Relaxed structures from a DFT study of interstitial Au in Sb2S3 (Pnma)

They can include metastable forms and reference structures, such as a clean host or a free molecule. Learned potentials proposed many of the starting structures, and made any amorphous part.

A periodic cell (AuS72Sb48, charge +3), relaxed in r2SCAN+rVV10:
121
Lattice="0 11.4668 -11.2231 0 -11.4668 -11.2231 -11.522 0 -11.2231" pbc="T T T"
Sb -9.638 -1.164 -28.084
Sb -11.508 -4.542 -27.33
S -7.73 1.504 -27.105
S -11.517 -2.29 -26.313
S -7.736 -2.305 -26.22
Sb -9.602 2.603 -25.825
S -9.633 -5.212 -25.507
S -9.569 6.23 -25.508
S -9.669 0.506 -24.408
S -5.706 0.463 -24.444
Sb -9.519 -3.13 -24.172
Sb -5.787 -3.172 -23.918
S -7.676 3.366 -23.667
S -11.506 -8.079 -23.483
S -11.52 -4.251 -22.759
S -7.721 -4.22 -22.729
Sb -7.581 1.071 -22.742
Sb -11.516 1.182 -22.687
S -11.507 7.179 -22.748
S -7.653 7.188 -22.685
Sb -3.828 1.086 -22.598
Sb -11.502 -10.34 -22.469
Sb -9.677 4.687 -21.806
Sb -9.632 -6.933 -21.721
Sb -5.81 4.566 -21.708
S -1.917 -1.449 -21.395
S -9.591 10.022 -21.381
S -5.794 -1.447 -21.343
S -9.702 -1.354 -21.201
S -9.312 2.318 -21.075
S -5.708 2.213 -20.958
S -9.566 -9.223 -20.791
S -1.97 2.223 -20.832
Sb -7.656 8.894 -20.162
Sb -3.844 -2.567 -20.14
Sb -11.513 8.903 -20.148
S -7.697 -6.241 -19.975
S -3.915 -6.228 -19.986
Sb -7.713 -2.498 -20.001
S -7.614 5.207 -20.024
S -3.873 5.182 -20.041
S -11.433 5.3 -20.043
Au -10.35 1.109 -19.438
S -3.825 -0.507 -18.63
S -0.007 -0.53 -18.613
S -7.708 10.956 -18.634
S -7.66 -0.493 -18.481
Sb -3.853 3.2 -18.464
Sb -7.695 -8.258 -18.443
Sb -0.01 3.114 -18.397
Sb -7.652 3.236 -18.37
S -5.726 -3.428 -17.803
S -1.926 -3.45 -17.803
S -11.518 0.021 -17.786
S -9.602 8.022 -17.812
S -5.799 8.032 -17.781
S -9.62 -3.345 -17.69
S -1.932 4.324 -17.257
S -9.647 -7.136 -17.243
S -5.801 -7.128 -17.173
S -2.072 -6.949 -17.176
S -9.505 4.406 -17.17
S -5.729 4.352 -17.18
Sb -1.904 -1.156 -16.877
Sb -5.691 -1.132 -16.914
Sb -5.88 10.344 -16.92
Sb -9.449 -1.234 -16.44
Sb -11.501 -4.52 -16.074
Sb -7.66 -4.613 -15.989
Sb -3.832 -4.563 -16.034
Sb -7.655 6.915 -16.045
Sb -3.839 6.852 -16.003
S -3.856 -9.937 -15.872
S -3.81 1.465 -15.879
S -0.039 1.506 -15.928
S -7.581 1.529 -15.799
S -7.584 -2.349 -14.974
S -3.79 -2.309 -14.98
S -3.924 9.138 -14.996
S -11.509 -2.313 -14.936
Sb -5.821 -8.861 -14.585
Sb -1.93 2.593 -14.649
Sb -5.673 2.58 -14.536
Sb -2.047 -8.975 -14.427
Sb -9.437 2.475 -14.365
S -5.753 -5.225 -14.257
S -1.887 -5.199 -14.283
S -1.935 6.236 -14.293
S -5.755 6.275 -14.27
S -1.836 -11.062 -13.114
S -9.618 0.383 -13.071
S -1.908 0.565 -13.097
S -5.663 0.534 -13.04
Sb -2.02 -3.107 -12.947
Sb -9.581 -3.195 -12.778
Sb -1.936 8.251 -12.762
Sb -5.741 -3.185 -12.723
S -3.719 -8.161 -12.538
S -7.784 3.322 -12.5
S -0.012 3.524 -12.297
S -3.8 3.478 -12.242
S -3.793 -4.214 -11.503
S -3.868 7.178 -11.466
Sb -7.616 1.107 -11.327
Sb -3.801 1.22 -11.236
Sb -1.887 -6.957 -10.56
Sb -1.944 4.552 -10.562
Sb -5.721 4.643 -10.428
S -5.711 -1.426 -10.121
S -1.819 -1.341 -9.95
S -5.818 2.291 -9.634
S -1.905 2.341 -9.507
Sb -0.004 -2.934 -9.365
S -0.031 -6.332 -8.821
Sb -3.788 -2.529 -8.839
S -3.883 -0.523 -7.274
Sb -3.85 3.229 -7.133
Sb -0.031 3.401 -7.105
S -1.906 -3.379 -6.492
Sb -2.203 -1.242 -5.31
S -0.017 1.391 -4.986

A periodic cell (AuS36Sb24, charge +3), relaxed in r2SCAN+rVV10 with forces of up to 0.11 eV/Å left:
61
Lattice="0 0 -11.2231 0 -11.4668 0 -11.522 0 0" pbc="T T T"
Sb -0.032 -10.322 -11.206
Sb -3.834 -10.326 -11.136
Sb -1.984 -6.973 -10.61
Sb -9.452 -6.886 -10.398
Sb -5.737 -6.814 -10.296
S -5.759 -1.474 -10.264
S -9.581 -1.427 -10.274
S -1.964 -1.432 -10.145
S -1.868 -9.191 -9.481
S -9.737 -9.09 -9.214
S -5.581 -9.074 -9.181
Sb -7.686 -2.535 -9.023
Sb -11.429 -2.454 -8.899
Sb -3.971 -2.579 -8.827
S -3.73 -6.162 -8.665
S -7.663 -6.25 -8.609
S -0.068 -6.139 -8.474
S -11.509 -0.46 -7.399
S -7.683 -0.55 -7.437
S -3.838 -0.544 -7.43
Sb -11.369 -8.387 -7.35
Sb -3.886 -8.243 -7.312
Sb -7.614 -8.393 -7.154
S -9.609 -3.419 -6.786
S -1.895 -3.407 -6.819
S -5.8 -3.425 -6.744
Sb -0.028 -5.021 -6.091
S -9.564 -7.341 -5.896
S -5.728 -7.258 -5.905
Sb -5.784 -1.144 -5.741
Sb -9.64 -1.203 -5.604
Sb -1.855 -1.204 -5.529
S -1.904 -6.986 -5.449
Sb -4.056 -4.535 -5.055
Sb -7.828 -4.686 -4.679
S -7.669 -10.082 -4.576
S -11.473 -10.091 -4.485
S -3.85 -10.143 -4.526
S -3.814 -2.338 -3.97
S -7.713 -2.342 -3.91
S -11.507 -2.028 -3.82
S -2.198 -6.073 -3.581
Au -0.847 -4.18 -3.576
Sb -5.737 -8.944 -3.444
Sb -9.596 -8.942 -3.296
Sb -1.895 -9.101 -3.199
S -5.767 -5.229 -3.191
S -9.539 -5.389 -3.032
S -9.493 -10.977 -1.733
S -5.779 -10.9 -1.707
Sb -9.545 -3.319 -1.655
S -1.961 -11.073 -1.635
Sb -5.699 -3.209 -1.636
Sb -1.872 -2.866 -1.107
S -11.487 -8.09 -1.028
S -3.844 -8.024 -0.9
S -7.677 -8.007 -0.716
S -3.717 -4.404 -0.503
S -7.58 -4.31 -0.318
S -0.016 -4.33 -0.311
Sb -7.666 -10.432 -0.085

A periodic cell (AuS36Sb24, charge +1), relaxed in r2SCAN+rVV10:
61
Lattice="0 0 -11.2231 0 -11.4668 0 -11.522 0 0" pbc="T T T"
Sb -9.595 -6.979 -10.514
Sb -1.8 -6.84 -10.251
Sb -5.869 -6.844 -10.223
S -9.62 -1.457 -10.22
S -5.766 -1.436 -10.188
S -1.947 -1.429 -10.197
S -9.596 -9.209 -9.469
S -5.682 -9.191 -9.502
S -2.002 -9.175 -9.502
Sb -7.696 -2.576 -8.982
Sb -0.024 -2.568 -8.993
Sb -3.858 -2.509 -8.859
S -11.446 -6.271 -8.616
S -7.738 -6.278 -8.595
S -3.84 -6.193 -8.577
S -11.52 -0.55 -7.447
S -7.688 -0.55 -7.449
S -3.838 -0.496 -7.394
Sb -11.498 -8.359 -7.115
Sb -7.664 -8.369 -7.092
Sb -3.823 -8.285 -7.147
S -9.577 -3.481 -6.684
S -5.749 -3.439 -6.662
S -1.913 -3.44 -6.651
S -9.576 -7.245 -5.881
S -5.762 -7.227 -5.868
S -1.866 -7.222 -5.885
Sb -9.605 -1.172 -5.746
Sb -5.789 -1.177 -5.669
Sb -1.903 -1.172 -5.667
Sb -11.478 -4.565 -4.929
Sb -7.691 -4.572 -4.915
Sb -3.824 -4.534 -4.917
S -7.776 -10.15 -4.628
S -11.465 -10.146 -4.646
S -3.849 -10.078 -4.592
S -11.498 -2.304 -3.93
S -7.677 -2.307 -3.927
S -3.834 -2.273 -3.907
Sb -9.615 -9.014 -3.348
Sb -5.795 -9.027 -3.309
Sb -1.897 -9.033 -3.33
S -9.582 -5.211 -3.153
S -1.897 -5.15 -3.152
S -5.739 -5.157 -3.134
S -5.825 -11.055 -1.777
S -1.859 -11.046 -1.783
Sb -1.772 -3.053 -1.752
S -9.625 -10.984 -1.741
Sb -5.847 -3.051 -1.744
Sb -9.571 -3.205 -1.595
S -3.844 -8.412 -1.47
S -7.652 -8.025 -0.969
Au -3.856 -6.203 -0.973
S -0.029 -8.003 -0.944
S -11.504 -4.28 -0.367
S -7.634 -4.276 -0.361
S -3.796 -3.969 -0.396
Sb -3.877 -10.436 -0.001
Sb -7.732 -10.308 -0.011
Sb -0.024 -10.303 -0.006

A periodic cell (AuS36Sb24, charge +1), relaxed in r2SCAN+rVV10:
61
Lattice="0 0 -11.2231 0 -11.4668 0 -11.522 0 0" pbc="T T T"
Sb -9.626 -7.035 -11.216
Sb -5.716 -6.91 -10.474
Sb -2.011 -6.913 -10.476
S -5.807 -1.455 -10.211
S -1.99 -1.46 -10.21
S -9.662 -1.442 -10.22
S -9.628 -9.04 -9.731
S -5.838 -9.175 -9.502
S -1.892 -9.171 -9.487
Sb -3.893 -2.576 -8.952
Sb -7.728 -2.531 -8.941
Sb -0.059 -2.534 -8.937
S -3.869 -6.318 -8.724
Au -9.627 -5.783 -8.748
S -7.349 -6.038 -8.448
S -0.383 -6.027 -8.442
S -3.887 -0.578 -7.406
S -7.731 -0.531 -7.406
S -0.039 -0.531 -7.407
Sb -3.853 -8.435 -7.245
Sb -7.65 -8.23 -7.195
Sb -0.062 -8.22 -7.198
S -9.638 -3.458 -6.637
S -5.815 -3.471 -6.648
S -1.937 -3.472 -6.649
S -5.69 -7.332 -5.871
S -2.019 -7.323 -5.873
S -9.603 -7.207 -5.867
Sb -9.646 -1.185 -5.673
Sb -5.801 -1.222 -5.652
Sb -1.976 -1.219 -5.657
Sb -7.694 -4.584 -4.882
Sb -3.872 -4.59 -4.893
Sb -0.046 -4.581 -4.884
S -3.886 -10.189 -4.631
S -7.712 -10.073 -4.624
S -0.063 -10.079 -4.634
S -7.718 -2.326 -3.887
S -3.878 -2.322 -3.92
S -0.04 -2.328 -3.887
Sb -9.647 -8.984 -3.408
Sb -5.759 -9.004 -3.402
Sb -2.003 -9.014 -3.406
S -9.628 -5.238 -3.114
S -5.777 -5.247 -3.138
S -1.962 -5.248 -3.14
S -9.636 -11 -1.815
S -5.76 -10.988 -1.784
S -1.975 -10.991 -1.781
Sb -9.62 -3.2 -1.623
Sb -5.779 -3.23 -1.609
Sb -1.941 -3.232 -1.612
S -7.625 -8.101 -1.182
S -0.114 -8.096 -1.167
S -3.867 -8.008 -0.978
S -7.689 -4.303 -0.34
S -3.857 -4.341 -0.326
S -0.02 -4.31 -0.345
Sb -7.732 -10.355 -0.064
Sb -0.007 -10.361 -0.061
Sb -3.874 -10.322 -0.053

A periodic cell (AuS72Sb48, charge +2, atomic moments summing to 0.7 μB), relaxed in r2SCAN+rVV10:
121
Lattice="0 11.4668 -11.2231 0 -11.4668 -11.2231 -11.522 0 -11.2231" pbc="T T T"
Sb -11.513 3.188 -29.628
Sb -9.625 -1.151 -28.134
S -11.471 1.396 -26.984
S -7.684 1.434 -26.982
S -7.706 -2.319 -26.418
Sb -9.597 2.532 -25.71
S -9.632 -5.205 -25.621
S -9.604 6.254 -25.566
S -9.602 0.537 -24.159
S -5.78 0.536 -24.184
Sb -9.613 -3.193 -24.071
Sb -5.82 -3.052 -23.964
S -11.5 3.48 -23.367
S -7.683 3.463 -23.387
S -11.504 -4.299 -22.791
S -7.681 -4.293 -22.81
S -7.689 7.186 -22.775
Sb -7.685 1.177 -22.425
Sb -3.854 1.181 -22.448
Sb -9.624 -6.933 -21.735
Sb -9.556 4.567 -21.651
Sb -5.74 4.569 -21.662
S -9.63 10.031 -21.454
S -5.756 -1.499 -21.433
S -1.962 -1.48 -21.441
S -9.587 -1.447 -21.433
S -9.591 -9.182 -20.706
S -5.74 2.306 -20.669
S -1.921 2.306 -20.666
S -9.579 2.318 -20.631
Sb -11.498 -2.535 -20.173
Sb -7.696 8.949 -20.192
Sb -7.7 -2.561 -20.15
Sb -3.838 -2.545 -20.078
S -11.51 -6.259 -19.918
S -7.629 5.221 -19.873
S -3.841 5.225 -19.874
S -7.692 -6.266 -19.844
S -3.858 -6.228 -19.8
S -11.457 5.237 -19.813
S -0.014 -0.545 -18.653
S -7.717 10.968 -18.658
S -11.499 -0.513 -18.647
S -7.668 -0.531 -18.644
S -3.855 -0.522 -18.634
Sb -11.514 3.152 -18.367
Sb -7.694 3.154 -18.441
Sb -3.787 3.162 -18.429
Sb -7.692 -8.327 -18.294
S -9.591 -3.432 -17.868
S -5.762 -3.448 -17.862
S -1.954 -3.446 -17.879
S -9.649 8.031 -17.908
S -5.771 8.057 -17.935
S -9.598 -7.177 -17.116
S -5.773 -7.212 -17.079
S -1.921 -7.212 -17.105
S -9.564 4.249 -17.105
S -5.739 4.196 -17.07
S -1.897 4.26 -17.125
Sb -9.599 -1.163 -16.903
Sb -5.77 -1.192 -16.863
Sb -1.909 -1.194 -16.873
Sb -5.78 10.315 -16.912
Sb -7.889 6.931 -16.297
Sb -3.816 6.988 -16.276
Sb -11.495 -4.564 -16.103
Sb -7.693 -4.565 -16.082
Sb -3.886 -4.568 -16.095
Sb -0.108 -4.594 -16.069
S -7.722 1.373 -15.752
S -3.773 1.395 -15.775
S -3.851 -10.036 -15.749
S -3.832 9.21 -15.199
S -7.683 -2.289 -15.117
S -3.844 -2.3 -15.116
S -0.026 -2.301 -15.142
Sb -5.732 2.517 -14.746
Sb -5.762 -8.912 -14.496
Sb -1.928 -8.928 -14.506
Sb -1.844 2.487 -14.462
Sb -9.62 2.554 -14.47
S -5.827 6.494 -14.478
S -1.923 6.248 -14.424
S -5.775 -5.216 -14.332
S -1.942 -5.221 -14.328
Au -4.826 4.763 -13.338
S -1.922 -10.944 -12.972
S -9.622 0.523 -12.968
S -5.732 0.615 -12.989
S -1.874 0.479 -12.945
Sb -1.933 8.244 -12.915
Sb -9.609 -3.182 -12.827
Sb -5.765 -3.19 -12.817
Sb -1.926 -3.189 -12.795
S -3.838 -8.017 -12.198
S 0 -8.017 -12.192
S -7.718 3.454 -12.207
S -3.497 3.366 -12.097
S -3.919 7.074 -11.696
S -0.026 7.187 -11.587
S -3.843 -4.292 -11.549
Sb -0.016 -10.31 -11.226
Sb -3.924 1.066 -11.227
Sb -7.738 1.208 -11.214
Sb -0.015 1.196 -11.182
Sb -1.917 -6.887 -10.411
Sb -1.82 4.638 -10.277
S -5.755 -1.425 -10.211
S -1.901 -1.447 -10.206
Sb -5.813 4.602 -10.197
S -5.749 2.259 -9.445
S -1.9 2.341 -9.384
Sb -0.033 8.914 -9
Sb -3.835 -2.529 -8.931
S -3.838 -0.49 -7.424
Sb -3.835 3.147 -7.124
S -1.908 -3.404 -6.663
Sb -1.928 -1.129 -5.661
S 0.001 1.435 -4.524
S -0.006 -2.291 -3.897

A periodic cell (AuS36Sb24, charge +2, atomic moments summing to 0.7 μB), relaxed in r2SCAN+rVV10:
61
Lattice="0 0 -11.2231 0 -11.4668 0 -11.522 0 0" pbc="T T T"
Sb -7.66 -10.213 -11.2
Sb -9.542 -6.876 -10.493
Sb -5.724 -6.882 -10.509
Sb -1.879 -6.732 -10.489
S -9.648 -1.461 -10.163
S -5.756 -1.463 -10.16
S -1.942 -1.769 -10.149
S -5.687 -9.194 -9.577
Au -1.857 -11.018 -9.52
S -9.602 -9.174 -9.543
S -1.862 -8.79 -9.042
Sb -7.698 -2.536 -8.946
S -7.622 -6.23 -8.755
Sb -11.423 -2.702 -8.794
Sb -3.969 -2.695 -8.789
S -3.865 -6.167 -8.721
S -11.415 -6.132 -8.712
S -3.82 -0.57 -7.424
S -0.036 -0.565 -7.43
S -7.688 -0.517 -7.385
Sb -11.444 -8.167 -7.193
Sb -7.634 -8.2 -7.157
Sb -3.821 -8.19 -7.167
S -1.91 -3.466 -6.619
S -9.597 -3.423 -6.624
S -5.761 -3.432 -6.636
S -9.456 -7.063 -5.863
S -5.774 -7.082 -5.854
S -1.878 -7.123 -5.915
Sb -9.585 -1.164 -5.636
Sb -5.813 -1.179 -5.637
Sb -1.936 -1.201 -5.623
Sb -3.836 -4.557 -4.858
Sb -11.478 -4.549 -4.868
Sb -7.661 -4.548 -4.782
S -11.486 -9.97 -4.645
S -7.661 -9.991 -4.572
S -3.845 -9.984 -4.618
S -11.51 -2.285 -3.876
S -3.837 -2.288 -3.882
S -7.683 -2.21 -3.883
Sb -1.897 -8.884 -3.394
Sb -9.589 -8.823 -3.41
Sb -5.74 -8.825 -3.401
S -9.557 -5.163 -3.083
S -5.762 -5.176 -3.082
S -1.903 -5.227 -3.139
S -1.874 -10.979 -1.926
S -9.557 -10.926 -1.88
S -5.758 -10.92 -1.856
Sb -1.884 -3.203 -1.692
Sb -5.721 -3.163 -1.533
Sb -9.568 -3.143 -1.536
S -7.656 -7.991 -1.035
S -3.712 -7.991 -0.99
S -0.049 -7.98 -1.008
S -11.491 -4.286 -0.355
Sb -11.415 -10.309 -0.294
S -7.646 -4.271 -0.293
S -3.785 -4.293 -0.336
Sb -3.914 -10.311 -0.244

A periodic cell (AuS36Sb24, atomic moments summing to 0.5 μB), relaxed in r2SCAN+rVV10:
61
Lattice="0 0 -11.2231 0 -11.4668 0 -11.522 0 0" pbc="T T T"
Sb -5.82 -6.897 -10.561
Sb -1.945 -6.87 -10.587
Sb -9.616 -6.881 -10.418
S -5.738 -1.43 -10.253
S -9.576 -1.455 -10.212
S -1.869 -1.407 -10.244
S -9.626 -9.191 -9.563
S -5.727 -9.142 -9.577
S -1.942 -9.14 -9.593
Sb -3.803 -2.566 -9.076
S -3.874 -5.946 -9.034
Sb -11.494 -2.556 -8.96
Sb -7.655 -2.564 -8.96
S -7.682 -6.293 -8.762
S -11.518 -6.272 -8.729
S -3.771 -0.57 -7.452
S -7.612 -0.527 -7.477
S -11.488 -0.534 -7.446
Sb -7.685 -8.356 -7.155
Sb -11.421 -8.292 -7.11
Au -2.919 -6.736 -7.104
Sb -4.381 -9.072 -6.807
S -5.686 -3.454 -6.68
S -9.526 -3.414 -6.722
S -1.868 -3.438 -6.634
S -9.516 -7.186 -5.96
S -5.881 -7.208 -5.93
Sb -9.537 -1.167 -5.7
Sb -5.712 -1.164 -5.739
Sb -1.824 -1.155 -5.669
S -1.346 -7.13 -5.484
Sb -11.482 -4.52 -4.894
Sb -7.64 -4.546 -4.891
Sb -3.804 -4.493 -4.912
S -11.5 -10.091 -4.564
S -7.691 -10.058 -4.607
S -3.884 -10.039 -4.521
S -7.647 -2.266 -3.962
S -11.449 -2.201 -3.934
S -3.799 -2.24 -3.908
Sb -9.61 -8.991 -3.306
Sb -5.879 -8.915 -3.215
Sb -1.824 -8.921 -3.185
S -5.724 -5.159 -3.153
S -1.844 -5.116 -3.152
S -9.53 -5.21 -3.142
S -9.581 -11.005 -1.802
S -5.767 -10.968 -1.813
S -1.938 -11.01 -1.806
Sb -5.724 -3.115 -1.67
Sb -1.819 -3.074 -1.675
Sb -9.528 -3.194 -1.626
S -7.705 -8.078 -1.104
S -0.005 -8.086 -1.149
S -3.83 -8.027 -1.106
S -11.459 -4.264 -0.38
S -7.602 -4.274 -0.364
S -3.756 -4.167 -0.445
Sb -7.738 -10.336 -0.076
Sb -3.857 -10.265 -0.014
Sb -0.084 -10.295 -0.02

A periodic cell (AuS36Sb24, charge +3), relaxed in HSE06:
61
Lattice="0 0 -11.2231 0 -11.4668 0 -11.522 0 0" pbc="T T T"
Sb -1.843 -6.973 -10.893
Sb -9.257 -6.903 -10.758
Sb -5.627 -6.811 -10.547
S -2.095 -1.386 -10.14
S -9.715 -1.516 -9.979
S -5.926 -1.441 -10.038
S -1.879 -9.119 -9.693
S -9.582 -9.078 -9.625
S -5.587 -9.056 -9.508
Sb -0.22 -2.596 -9.159
S -11.361 -6.371 -8.995
S -7.598 -6.283 -8.874
S -3.781 -6.145 -8.94
Sb -4.013 -2.517 -8.879
Sb -7.759 -2.646 -8.729
Au -0.987 -4.808 -7.725
Sb -3.836 -8.149 -7.533
Sb -11.358 -8.287 -7.353
S -0.124 -0.766 -7.368
Sb -7.608 -8.303 -7.336
S -3.938 -0.55 -7.311
S -7.732 -0.64 -7.242
S -9.655 -3.515 -6.484
S -5.827 -3.531 -6.452
S -1.658 -6.746 -6.406
S -2.241 -3.47 -6.305
S -9.5 -7.203 -6.073
S -5.721 -7.206 -6.106
Sb -1.958 -1.092 -5.705
Sb -9.659 -1.278 -5.51
Sb -5.844 -1.237 -5.547
Sb -7.817 -4.552 -4.844
S -7.654 -10.038 -4.707
S -3.782 -9.967 -4.681
S -11.52 -9.949 -4.686
Sb -4.065 -4.694 -4.577
Sb -0.076 -4.578 -4.451
S -7.8 -2.316 -3.829
S -3.921 -2.421 -3.718
S -0.077 -2.272 -3.7
Sb -9.56 -8.927 -3.497
Sb -5.718 -8.927 -3.53
Sb -1.896 -8.973 -3.299
S -9.68 -5.177 -2.896
S -5.93 -5.216 -2.928
S -1.967 -5.235 -2.836
S -9.537 -10.914 -1.871
S -5.738 -10.884 -1.882
S -1.888 -10.946 -1.821
Sb -2.073 -3.08 -1.6
Sb -5.842 -3.156 -1.521
Sb -9.621 -3.109 -1.474
S -11.475 -8.059 -1.179
S -7.575 -8.02 -1.121
S -3.788 -8.038 -1.14
Sb -7.631 -10.314 -0.266
S -3.932 -4.164 -0.252
S -7.75 -4.248 -0.219
S -0.069 -4.107 -0.162
Sb -3.782 -10.257 -0.078
Sb -11.451 -10.248 -0.078

A periodic cell (AuS36Sb24, charge +2, net moment 1 μB), relaxed in HSE06 with forces of up to 0.11 eV/Å left:
61
Lattice="0 0 -11.2231 0 -11.4668 0 -11.522 0 0" pbc="T T T"
Sb -1.857 -6.985 -10.759
Sb -9.325 -6.915 -10.727
Sb -5.647 -6.865 -10.538
S -9.64 -1.394 -10.085
S -5.868 -1.406 -10.093
S -2.04 -1.387 -10.147
S -1.906 -9.167 -9.651
S -9.574 -9.114 -9.645
S -5.689 -9.127 -9.581
Sb -0.109 -2.529 -9.118
S -11.431 -6.451 -8.926
S -7.618 -6.278 -8.861
S -3.793 -6.227 -8.881
Sb -3.962 -2.492 -8.875
Sb -7.736 -2.548 -8.825
Au -1.002 -4.816 -7.725
Sb -3.803 -8.2 -7.378
Sb -7.621 -8.274 -7.319
S -0.085 -0.676 -7.349
S -7.718 -0.583 -7.281
S -3.919 -0.528 -7.319
Sb -11.413 -8.362 -7.243
S -9.636 -3.478 -6.527
S -5.819 -3.494 -6.491
S -2.262 -3.429 -6.389
S -1.781 -6.997 -6.222
S -9.542 -7.204 -6.05
S -5.725 -7.185 -6.067
Sb -1.948 -1.088 -5.667
Sb -9.639 -1.238 -5.561
Sb -5.832 -1.216 -5.556
Sb -7.786 -4.526 -4.886
S -7.669 -10.022 -4.68
S -3.815 -9.964 -4.664
S -0.008 -9.961 -4.663
Sb -4.024 -4.646 -4.637
Sb -0.048 -4.573 -4.542
S -3.913 -2.373 -3.76
S -7.763 -2.308 -3.844
S -0.07 -2.267 -3.78
Sb -5.745 -8.939 -3.457
Sb -9.569 -8.941 -3.431
Sb -1.916 -8.953 -3.297
S -9.669 -5.177 -2.971
S -5.902 -5.208 -2.983
S -1.954 -5.215 -2.913
S -9.563 -10.918 -1.86
S -5.755 -10.899 -1.866
S -1.902 -10.944 -1.84
Sb -5.813 -3.168 -1.555
Sb -2.017 -3.114 -1.57
Sb -9.617 -3.125 -1.52
S -11.497 -8.049 -1.152
S -7.62 -8.025 -1.117
S -3.802 -8.048 -1.117
S -7.744 -4.235 -0.259
S -3.9 -4.193 -0.273
Sb -7.642 -10.294 -0.169
S -0.035 -4.132 -0.209
Sb -11.468 -10.263 -0.103
Sb -3.812 -10.275 -0.084

A periodic cell (AuS36Sb24, charge +1), relaxed in HSE06:
61
Lattice="0 0 -11.2231 0 -11.4668 0 -11.522 0 0" pbc="T T T"
Sb -7.644 -10.256 -11.174
Sb -9.608 -6.949 -10.53
Sb -5.792 -6.946 -10.523
Sb -1.967 -6.836 -10.448
S -1.94 -1.54 -10.166
S -9.6 -1.486 -10.106
S -5.744 -1.487 -10.139
S -5.767 -9.191 -9.559
S -1.594 -9.121 -9.598
S -9.569 -9.201 -9.544
Sb -3.849 -2.711 -9.046
Sb -11.515 -2.571 -8.861
S -7.671 -6.274 -8.797
S -3.818 -6.304 -8.761
S -11.482 -6.237 -8.764
Sb -7.676 -2.553 -8.848
Au -2.932 -10.478 -8.336
S -3.86 -0.816 -7.295
S -7.692 -0.563 -7.324
S -0.034 -0.58 -7.343
Sb -11.462 -8.209 -7.223
Sb -7.66 -8.214 -7.216
Sb -3.858 -8.16 -6.992
S -9.596 -3.439 -6.586
S -1.892 -3.493 -6.519
S -5.757 -3.426 -6.518
S -9.54 -7.143 -5.958
S -1.852 -7.124 -5.922
S -5.827 -7.043 -5.897
Sb -9.673 -1.18 -5.655
Sb -1.924 -1.268 -5.51
Sb -5.933 -1.215 -5.475
Sb -11.507 -4.573 -4.827
Sb -7.659 -4.563 -4.824
Sb -3.825 -4.548 -4.82
S -11.51 -9.986 -4.594
S -7.642 -10.011 -4.585
S -3.848 -9.922 -4.609
S -11.506 -2.32 -3.855
S -7.697 -2.293 -3.848
S -3.832 -2.319 -3.813
Sb -9.593 -8.952 -3.319
Sb -5.773 -8.906 -3.327
Sb -1.886 -8.904 -3.32
S -9.562 -5.18 -3.081
S -5.76 -5.182 -3.085
S -1.892 -5.205 -3.089
S -1.906 -10.964 -1.885
S -9.523 -10.966 -1.844
S -5.726 -10.938 -1.831
Sb -5.765 -3.204 -1.572
Sb -1.867 -3.215 -1.586
Sb -9.576 -3.235 -1.516
S -11.482 -8.093 -1.072
S -7.659 -8.055 -1.019
S -3.789 -8.031 -1.037
S -11.483 -4.309 -0.297
S -7.649 -4.293 -0.283
S -3.81 -4.276 -0.329
Sb -11.42 -10.371 -0.197
Sb -3.852 -10.332 -0.24

A periodic cell (AuS36Sb24, net moment 1 μB), relaxed in HSE06:
61
Lattice="0 0 -11.2231 0 -11.4668 0 -11.522 0 0" pbc="T T T"
S -7.098 -4.337 -11.117
Sb -9.565 -6.992 -10.539
Sb -5.717 -6.969 -10.514
Sb -1.883 -6.938 -10.515
S -1.924 -1.417 -10.194
S -9.651 -1.438 -10.118
S -5.732 -1.386 -10.146
S -5.679 -9.256 -9.553
S -1.883 -9.191 -9.579
S -9.558 -9.21 -9.529
Sb -3.842 -2.468 -8.9
S -7.601 -6.357 -8.799
S -11.49 -6.306 -8.801
S -3.766 -6.274 -8.778
Sb -7.571 -2.535 -8.79
Sb -0.12 -2.537 -8.812
S -7.718 -0.49 -7.394
S -3.829 -0.497 -7.387
S -0.008 -0.528 -7.396
Sb -7.578 -8.359 -7.297
Sb -11.477 -8.31 -7.293
Sb -3.762 -8.248 -7.246
S -9.591 -3.431 -6.693
S -5.764 -3.36 -6.741
S -1.932 -3.38 -6.692
S -9.519 -7.302 -6.068
S -5.699 -7.217 -6.006
S -1.839 -7.201 -5.989
Sb -1.985 -1.147 -5.691
Sb -9.627 -1.218 -5.617
Sb -5.857 -1.18 -5.628
Sb -7.712 -4.576 -4.977
Sb -0.049 -4.555 -4.938
Sb -3.852 -4.559 -4.813
S -7.642 -10.055 -4.621
S -11.495 -10.035 -4.631
S -3.813 -10.02 -4.589
S -11.483 -2.331 -3.964
S -7.701 -2.324 -3.998
S -3.87 -2.271 -3.973
S -9.616 -5.48 -3.452
Sb -9.576 -8.931 -3.448
Sb -5.734 -8.962 -3.344
Sb -1.893 -8.95 -3.339
S -1.924 -5.128 -3.17
S -5.744 -5.147 -3.146
S -9.529 -10.893 -1.824
S -5.725 -10.947 -1.816
S -1.839 -10.95 -1.843
Sb -1.941 -3.119 -1.562
Au -8.675 -4.689 -1.52
Sb -5.657 -3.192 -1.51
Sb -10.187 -2.373 -1.16
S -3.769 -8.079 -1.109
S -11.449 -8.039 -1.068
S -7.628 -8.05 -1.026
S -3.755 -4.272 -0.358
S -0.135 -4.231 -0.322
Sb -11.469 -10.301 -0.121
Sb -7.58 -10.301 -0.06
Sb -3.772 -10.292 -0.082
